DFT results

Compound  Symmetry  System  Theory  Result  observed
Al₇GaN₈  P3m1  -  HSE06@PBE  calculated minimum direct band gap 4.889 eV  -
HfSiO4  I41md  at 15 GPa  DFT-r2SCAN  volume change -5.383 %  -
CrCuP₂O₇  C2  -  PBE+U  cell volume per atom 11.2 Å³/atom  -
aluminum nitride  -  biaxially strained by -0.75% in the (0001) plane  DFT-PBE  energy relative to the unstrained structure 1.772 meV per atom; avg. in-plane stress (+ = tension) -3.476 GPa  -
Nb₃Zr₂C₂N₃  R3m  +2% biaxial strain in (11-20), no Poisson relaxation  DFT-r2SCAN  density of electronic states g(E) within roughly 0.2 eV on either side of the Fermi level 0.347 states/eV per atom; energy relative to the unstrained structure 17.98 meV per atom; avg. in-plane stress (+ = tension) 12.15 GPa  -
NiRuGe₄  R-3m  lattice fixed to that of RuNiSi₄  DFT-PBEsol  density of electronic states g(E) within roughly 0.2 eV on either side of the Fermi level 0.352 states/eV per atom  -
GeBi₂Te₄  R-3m  pressurized to 4.5 GPa  DFT-r2SCAN  electron band mass 0.05 mₑ  -
Ru₂ZrBa₃O₉  P4/mmm  -  DFT-PBEsol  cell volume per atom 13.3 Å³/atom  Ru2ZrBa3O9 (P63/mmc): volume = 13.76 Å³/atom (diffraction)
MoTe2  -  sheet, +1.5% biaxial strain in its plane  DFT-PBEsol  mean nearest-neighbour (NN) spacing 2.717 Å; thickness d from the bottommost to the topmost atom 4.065 Å; shortest Te–neighbor distance in the first coordination shell 2.676 Å; longest center-to-vertex distance in the Te coordination polyhedron 2.823 Å  -
zirconium titanate  P-4m2  pressurized to 2.5 GPa  rSCAN  calculated band gap Eg 2.76 eV  ZrTiO4 (alloy, Pbcn) at ambient pressure: band gap = 3.65 eV (diffuse reflectance at room temperature)
Mn2AlB2 MAB phase  Cmmm  -0.5% uniaxial strain along [100]  DFT-PBE  lattice parameter a 2.879 Å; b lattice parameter 11.10 Å; unit cell dimension c 2.832 Å; crystallographic density Dx 5.817 g cm⁻³; mean nearest-neighbour (NN) spacing 2.005 Å; shortest Al–neighbor distance in the first coordination shell 2.285 Å  Mn2AlB2 (Cmmm): a = 2.923, b = 11.07, c = 2.899 Å (powder X-ray diffraction, on the paper's own axes)
ReSnS₂Se₂  P3m1  uniaxially strained by -3% along [11-20]  PBE+D3(BJ)  lattice parameter a 3.509 Å; unit cell dimension c 11.97 Å; crystallographic density Dx 7.028 g cm⁻³; mean nearest-neighbour (NN) spacing 2.516 Å; shortest Sn–neighbor distance in the first coordination shell 2.540 Å; longest center-to-vertex distance in the Sn coordination polyhedron 2.737 Å  -